DFT results

PET-OMAD-S (machine-learned potential) run on TaSe2, sheet (remark: doubtful: it includes the strain energy of another functional's geometry) finished: ΔHf = -0.82 eV/atom
RPBE+D3 run on InGaSSe, isolated sheet (remark: doubtful) finished: ionization energy = 6.39 eV
SevenNet-0 (machine-learned potential) run on bcc chromium metal finished: volume per atom = 11.6 Å³/atom [lab value: volume = 11.99 Å³/atom (diffraction)]
WC run on In2AlGaN4 in Cm, 1 + 1 superlattice finished: computed band gap = 0.82 eV